First-principles data

Formula & Symmetry & System & Theory & Remark & Result & observed \\
\hline
Cd1 Sn4 Te5 & I4 & constrained to the Sn4GeTe5 lattice & HSE06 & - & D(E) averaged from about 0.2 eV below to about 0.2 eV above EF 0.080 states/eV per atom & - \\
Mn1 Pt1 Zn2 & I4/mmm & at 3 gigapascals & vdW-DF & - & net magnetization 0.93 μ_B/atom & - \\
Ge4 S2 Se1 Te1 & R3m & R3m ordering, 20% unlike pairs & PBEsol & doubtful: it relaxed to a cell whose proportions differ from the given one's by over 8% & volume per atom 21.5 Å^3/atom & - \\
C2H4O2SSe & Pc & at 6 gigapascals & r2SCAN+D3(BJ) & - & volume per atom 9.4 Å^3/atom & C2H4O2SSe (Pc) at ambient pressure: volume 11.87 Å³/atom (173 K, diffraction) \\
LuYO4 & Cm & - & MACE-MPA-0 (machine-learned potential) & without LO-TO splitting & highest phonon wavenumber at q = 0 (without LO–TO splitting) 888 cm^-1 & - \\
O9 Sr3 Ta2 Ti1 & P-3m1 & uniaxial strain ε = -0.8% along [11-20] & LDA & - & volume per atom 12.2 Å^3/atom & - \\
Zr4AuAsO2 & P-6m2 & - & PBEsol+U & - & D(E) averaged from about 0.2 eV below to about 0.2 eV above EF 0.424 states/eV per atom & - \\
Hf3 Ti2 W1 & P4/mmm & - & vdW-DF-cx & doubtful: it includes the strain energy of another functional's geometry & formation energy per atom 0.14 eV per atom & - \\
Lu1 Mg2 O6 Sb1 & C2/m & - & r²SCAN & - & formation energy per atom -2.68 eV per atom & - \\
Bi1 Cu2 Sb1 Sr2 & P-4m2 & constrained to the Ca2Cu2BiSb lattice & r²SCAN & - & D(E) averaged from about 0.4 eV below to about 0.4 eV above EF 0.052 states/eV per atom; arithmetic mean of the Voigt and Reuss shear moduli 35.35 GPa; E_Hill 92.48 GPa; elastic stiffness coefficient c11 125.1 GPa; elastic stiffness coefficient c12 77.58 GPa; elastic stiffness coefficient c13 38.11 GPa & - \\
Cl7 I1 Mo2 O2 & P1 & - & vdW-DF2 & - & calculated band gap 0.56 eV & - \\
Hf3RhFe2Al3 & P-62m & - & PBEsol & - & volume per atom 15.5 Å^3/atom & - \\